| compound | symmetry | case | experiment | theory | remark | result |
|---|---|---|---|---|---|---|
| α-LiNH2 | - | - | - | r2SCAN+rVV10 | - | net magnetic moment 0.00 μB/atom |
| CsNi4H2Se2 | Cmmm, No. 65 | - | - | PBE | - | volume 15.2 Å³/atom |
| BaCu2 | P6/mmm, No. 191 | interstitial hydrogen | - | r²SCAN | - | binding energy of one added H atom 0.22 eV; volume that one added H atom takes up -0.7 Å³; change of the cell's net moment with one H atom added 0.00 μB |
| Ce(TeO3)2 | P21/c | - | - | r²SCAN | - | density 5.86 g/cm³; energy above competing phases -3 meV/atom; cohesive energy 4.79 eV/atom |
| GaAs doped to 10^20.44 cm⁻³ with zinc, grown at 1000 °C in 10^−1 bar of hydrogen with the anion chemical potential a fraction 0.69 of the way from the anion-poor to the anion-rich limit, and subsequently annealed at 550 °C | - | - | - | r2SCAN | in holes, at the solubility limit | log10 of the doping limit per cm³ 20.83 |
| Pd2Pt3Ga | Cm, No. 8 | - | - | r²SCAN | - | density 16.09 g/cm³; energy above competing phases 16 meV/atom; cohesive energy 5.00 eV/atom; states at Fermi level 0.82 per eV per atom |
| LaBi | Fm-3m | - | - | PBE | - | net magnetic moment 0.00 μB/atom |
| NaLi2TaSe4 | P-42m, No. 111 | - | - | HSE06 | - | calculated band gap 3.43 eV |
| Li2ZrN2 | P-3m1, No. 164 | - | - | r²SCAN | - | volume 10.1 Å³/atom |
| PtAl3 | P63/mmc, No. 194 | - | - | r²SCAN | - | formation energy -0.52 eV/atom |
| rhombohedral LaGaO3 | R-3c, No. 167 | - | LaGaO3 (perovskite, Pnma): density 7.208 g/cm³ (from unit-cell volume) | r²SCAN | - | density 7.23 g/cm³; energy above competing phases -15 meV/atom; cohesive energy 6.02 eV/atom |
| beryllium-doped CuGaSe2 with a dopant concentration of 10^15 cm⁻³, grown at 350 °C with anion and copper shares of 1 and 0.9 respectively | - | - | - | HSE (33% exact exchange) | - | acceptor level 0.0408 eV |
| LaCuS2 | P21/c, No. 14 | - | volume 20.86 Å³/atom (diffraction) | r²SCAN | - | volume 20.7 Å³/atom |
| BaCu2S2 | I4/mmm | - | - | r2SCAN+rVV10 | - | density 5.81 g/cm³; energy above competing phases 8 meV/atom; cohesive energy 4.46 eV/atom |
| MoSe2: monolayer MoSe2 with 1 Mo, 1 Ti and 1 H added, structure 32ed57 | - | - | - | PBEsol | - | energy from the start -2.18 eV |
| Ir2BeAl | Fm-3m | (100) surface | - | r²SCAN | - | surface energy 2.86 J/m2 |
| Ca2BiI | R-3m, No. 166 | - | - | HSE06 | - | calculated band gap 1.58 eV |
| LaPt2Al2 | P4/nmm | - | - | r²SCAN | - | formation energy -1.19 eV/atom |
| Si: silicon with 1 C, 1 F and 1 H added, and 2 Si removed, structure ed0f1a | - | - | - | PBEsol | - | energy from the start -0.84 eV |
| CuKrI | P4/nmm, No. 129 | (001)-oriented surface | - | r2SCAN+D4 | - | ionization energy 4.83 eV |
| LuCoIr2B2 | Cmmm, No. 65 | (021)-oriented surface, NM calculation | - | r²SCAN | - | surface energy 2.26 J/m2 |
| CsIr2P2 | I4/mmm, No. 139 | (001)-oriented surface | - | r²SCAN | - | surface energy 0.34 J/m2 |
| LiRu2Ge2 | Amm2, No. 38 | - | - | r²SCAN | - | calculated band gap 0.00 eV |
| LiCuTa2O6 | R3, No. 146 | - | - | r²SCAN | - | calculated least direct gap 1.36 eV |